## Co1 Nd1 Si3 in I4mm, #107
r2SCAN, Reuss's bound at 300 K results
Reuss bulk modulus at 300 K by r2SCAN: 120.0 GPa

## Ca1 P1 in P-62m, #189
r²SCAN results
bulk modulus: 56 GPa

## half-Heusler MgNiBi in F-43m, (110) surface, no spin
r²SCAN results
surface energy: 0.93 J/m²

## Cd1 Cu2 Ge1 Se2 Te2 in Fmm2, #42
r²SCAN results
density: 5.84 g/cm³
energy above competing phases: 29 meV/atom
cohesive energy: 3.10 eV/atom

## Ba2 Mn1 O4 in I4/mmm, #139
r²SCAN results
shear modulus: 56 GPa
Young's modulus: 144 GPa

## ThCr2Si2-type KNi2Se2 in I4/mmm
r²SCAN results
largest atomic moment: 0.97 μB
magnetisation: 0.28 T
size of the spin polarisation at Fermi level: 32 %
lead of parallel spins over the best other order: 5 meV per magnetic atom

## CaV2O5 in Pmmn
r²SCAN results
shear modulus: 48.9 GPa
Young's modulus: 122 GPa

## Mg1 O6 Sr2 Te1 in C2/m, #12
AFQMC on the volume (with the RPA's size correction) results
bulk modulus by AFQMC: 141.6 GPa
volume by AFQMC: 12.35 Å³ per atom
correction by AFQMC to the volume: -0.7 %

## Ag1 Al1 Cd1 Te3 in Cm, #8
r2SCAN+rVV10 results
shear modulus: 15 GPa
Young's modulus: 40 GPa

## Nb2GeC MAX phase in P63/mmc
r²SCAN results
formation energy: -0.60 eV per atom

## Al1 H1 Se2 in Pca2_1, #29
r²SCAN results
net magnetic moment: 0.00 μB per atom

## ScFeAl in Amm2
r²SCAN results
bulk modulus: 103 GPa

## CaCu5-type LaNi5(10-11) slab in P6/mmm, #191
r²SCAN results
surface energy: 1.93 J/m²

## Br6 K2 Se1 in Fm-3m, #225
r2SCAN+rVV10 results
net magnetic moment: 0.00 μB per atom

## Ga2 Sr1 in P6/mmm, #191
r²SCAN results
bulk modulus: 48 GPa

## orthorhombic YNiO3 perovskite
r²SCAN results
density: 6.18 g/cm³
energy above competing phases: -52 meV/atom

## F in Cmce
evGW0 results
theoretical band gap: 11.32 eV

## TiHg in P4/mmm
r²SCAN results
volume: 18.6 Å³ per atom
measured: volume = 18.29 Å³/atom (diffraction)

## monazite LaCrO4
HSE results
net magnetic moment: 0.17 μB per atom

## Ba2H3I in P-3m1
derived from diffusion Monte Carlo on cohesion (with LDA's fixed nodes) and from the RPA on formation and cohesion (on r2SCAN's orbitals) results
shortfall of the RPA's cohesive energy: 0.16 eV per atom

## GeIrO4 in Cmmm
r²SCAN results
volume: 10.1 Å³ per atom

## L12 ZrIr3 in Pm-3m
r²SCAN results
bulk modulus: 290 GPa

## V4SiTe4S4 in F-43m
r²SCAN results
remark: the magnetic order is undecided
largest atomic moment: 1.38 μB
magnetisation: 0.00 T

## Cu1 Fe2 Ga1 Te4 in I-42m, #121
HSE results
net magnetic moment: 0.00 μB per atom

## O1 S2 Sc2 in C2/m, #12
diffusion Monte Carlo on cohesion (with LDA's fixed nodes, against r2SCAN) results
correction by diffusion Monte Carlo to the cohesive energy: -0.16 eV per atom

## chalcopyrite ZnGeSb2 in I-42d
HSE results
theoretical band gap: 0.51 eV

## Ga4 V2 Y1 in I4/mmm, #139
r²SCAN results
formation energy: -0.51 eV per atom

## Cd1 Mn1 S2(11-20) slab in P3m1, #156
r²SCAN results
ionization potential: 5.96 eV

## hexagonal Al4SiC4
r²SCAN results
density: 3.03 g/cm³
energy above competing phases: 51 meV/atom
cohesive energy: 5.69 eV/atom
measured: density = 3.03 g/cm³ (hexagonal)

## NiAs-type BaO
r2SCAN+rVV10 results
net magnetic moment: 0.00 μB per atom

## Fe1 H8 Li6 in Fm-3m, #225
r²SCAN results
net magnetic moment: 0.00 μB per atom

## ilmenite-type ZnTiO3
HSE results
bulk modulus in HSE06: 191.6 GPa
shear modulus in HSE06: 60 GPa
Young's modulus in HSE06: 163 GPa